{"formula": "rhombohedral Ru-Pt compound Ru2Pt", "sg": "R32", "xc": "GGA-PBEsol", "resistivity times mean free path, ρλ (along c) [10⁻¹⁶ Ω m²]": 5.407}
{"formula": "monoclinic Ag-Pd-Ni compound Ag2Pd2Ni", "sg": "P2/m", "xc": "SOGGA", "density of states within about 0.4 eV of the Fermi level [states/eV per atom]": 0.939, "spin polarisation near the Fermi level [%]": -37.06, "largest spin moment on one atom [μB]": 0.629, "energy of mixing from Pd4Ni and Ag4Ni in the R-3m structure [meV/atom]": -8.302}
{"formula": "C15 NaPt2", "xc": "HSE06", "computed band gap [eV]": 0.00}
{"formula": "monoclinic AlTaO4 (aluminium tantalate)", "sg": "P2/c", "xc": "LDA", "volume [Å³/atom]": 9.8, "experiment": "AlTaO4 (C2/m): volume = 11.73 Å³/atom (diffraction)"}
{"formula": "La2OTe2", "sg": "Ibam", "xc": "GGA-PBEsol", "volume [Å³/atom]": 27.2}
{"formula": "orthorhombic MgSe (magnesium selenide)", "sg": "Pmmn", "xc": "r²SCAN", "bulk modulus [GPa]": 34, "experiment": "MgSe (Fm-3m): bulk modulus = 62.8 GPa (powder, energy-dispersive X-ray diffraction under pressure)"}
{"formula": "tetragonal AgIn4AlSe8 (silver indium aluminum selenide)", "sg": "P-42m", "xc": "GGA-PBEsol", "shear modulus (Hill average) [GPa]": 15.16, "Young's modulus (Hill average) [GPa]": 38.89, "elastic constant C11 [GPa]": 46.15, "elastic constant C12 [GPa]": 27.27, "elastic constant C13 [GPa]": 22.10}
{"formula": "quaternary Heusler MnCoNiSn", "sg": "F-43m", "xc": "PBEsol+SOC", "density of states within about 0.2 eV of the Fermi level [states/eV per atom]": 0.842, "largest spin moment on one atom [μB]": 3.444, "largest orbital moment on one atom, in size [μB]": 0.054}
{"formula": "monoclinic As1 Cd1 P1", "sg": "C2", "xc": "GGA-PBEsol", "bulk modulus [GPa]": 48}
{"formula": "Mg3Hf3Ni5Pd", "sg": "Cmm2", "xc": "r²SCAN", "energy of formation [eV/atom]": -0.37}
{"formula": "monoclinic Cd1 Mg3 S2 Te3 Zn1", "sg": "Cm", "case": "(001) in-plane biaxial strain of -1.6%", "xc": "r²SCAN", "longest distance from Te to its first shell of neighbours [Å]": 2.831, "strain normal to the (001) plane [%]": 1.829}
{"formula": "monoclinic ordered HfTe0.75Se0.25", "sg": "C2", "xc": "GGA-PBEsol", "lowest optical phonon at the zone centre (negative if imaginary) [cm⁻¹]": 73.35}
{"formula": "tetragonal Ba-Ca-Al compound BaCa2Al", "sg": "P4/mmm", "case": "fixed BaCa2Mg cell", "xc": "HSE06", "computed band gap [eV]": 0.00}
{"formula": "orthorhombic Y2ScGaN4 (yttrium scandium gallium nitride)", "sg": "Pmmm", "xc": "DD-r2SCANH", "computed smallest direct gap [eV]": 1.541}
{"formula": "hexagonal Ga1 S1 Se1 Tl1", "sg": "P63mc", "case": "(0001) in-plane biaxial strain of +3.6%", "xc": "rVV10", "lattice constant a [Å]": 4.064, "lattice constant c [Å]": 15.81, "density [g/cm³]": 5.658, "mean distance to the nearest neighbour [Å]": 2.611, "shortest distance from Tl to its first shell of neighbours [Å]": 2.701, "longest distance from Tl to its first shell of neighbours [Å]": 2.747}
{"formula": "trigonal Hf2C (hafnium carbide)", "sg": "P-31m", "xc": "SG4", "density of states within about 0.2 eV of the Fermi level [states/eV per atom]": 0.818}
{"formula": "Ti4LiCu", "sg": "Cmmm", "xc": "GGA-PBEsol", "remark": "doubtful: it relaxed to a cell whose proportions differ from the given one's by over 8%", "density of states within about 0.4 eV of the Fermi level [states/eV per atom]": 0.831}
{"formula": "CoGe2", "sg": "Cmce", "case": "+3% biaxial strain in the (100) plane", "xc": "MN12-SX", "density of states within about 0.4 eV of the Fermi level [states/eV per atom]": 0.309}
{"formula": "orthorhombic ordered Mg0.5Hg0.5Te", "sg": "Pmn21", "xc": "HISS", "computed smallest direct gap [eV]": 1.466}
{"formula": "monoclinic B2 Cu2 S1 Te3", "sg": "C2", "xc": "r²SCAN", "mean distance from Te to its 2 nearest neighbours [Å]": 2.305}
{"formula": "cesium sodium iron chloride double perovskite", "case": "+0.75% shear deformation between [001] and [110]", "xc": "mBEEF", "largest spin moment on one atom [μB]": 4.044, "energy relative to the unstrained cell [meV/atom]": 0.053, "shear stress [GPa]": 0.089, "experiment": "unstrained Cs2NaFeCl6 (Fm-3m): ordered moment = 3.4 μB (for Fe, 1.5 K, neutron powder diffraction)"}
{"formula": "VAu7", "sg": "Fm-3m", "case": "on the lattice of VRh7", "xc": "GGA-PBEsol", "density of states within about 0.2 eV of the Fermi level [states/eV per atom]": 0.589, "spin polarisation near the Fermi level [%]": 35.78, "largest spin moment on one atom [μB]": 2.438}
{"formula": "rhombohedral ScZn3GaSe6 (scandium zinc gallium selenide)", "sg": "R3m", "xc": "GGA-PBEsol", "energy of formation [eV/atom]": -0.82}
{"formula": "inverse perovskite Sr3PbO", "case": "(110) in-plane biaxial strain of +2%", "xc": "PBEsol+D3(BJ)", "volume [Å³/atom]": 26.6, "experiment": "unstrained Sr3PbO (Pm-3m): volume = 27.32 Å³/atom (diffraction)"}
{"formula": "tetragonal Nb-Pt compound NbPt", "sg": "P4/mmm", "xc": "TPSS", "computed band gap [eV]": 0.00, "experiment": "NbPt (phase not stated): band gap = 0 eV (a metal, no gap)"}
{"formula": "Sc2O3", "sg": "C2/m", "xc": "MACE-MPA-0+D3(BJ) (machine-learned potential)", "remark": "without LO-TO splitting", "top optical phonon [cm-1]": 642, "experiment": "Sc2O3 (Ia-3): highest zone-centre phonon = 669 cm⁻¹ (powder, Raman)"}
{"formula": "tetragonal Ti-W compound TiW", "sg": "P4/nmm", "xc": "HSE06", "density of states within about 0.2 eV of the Fermi level [states/eV per atom]": 0.921, "mean Fermi velocity [10⁵ m/s]": 4.601}
{"formula": "orthorhombic Ba3Mg4O7 (barium magnesium oxide)", "sg": "Immm", "xc": "GGA-PBEsol", "lowest optical phonon at the zone centre (negative if imaginary) [cm⁻¹]": -278.4}
{"formula": "B2NP", "sg": "Pmn21", "xc": "LDA", "computed smallest direct gap [eV]": 0.847}
{"formula": "hexagonal Ti6TaAlC4 (titanium tantalum aluminum carbide)", "sg": "P-6m2", "xc": "SOGGA", "energy of formation [eV/atom]": -0.72}
{"formula": "monoclinic CdAu2F8 (cadmium gold fluoride)", "sg": "C2/m", "case": "fixed MgAu2F8 cell", "xc": "r2SCAN+rVV10", "computed smallest direct gap [eV]": 2.237}
{"formula": "trigonal KRuF6 (potassium hexafluororuthenate(V))", "sg": "P312", "xc": "SCAN", "net moment [μB/atom]": 0.38}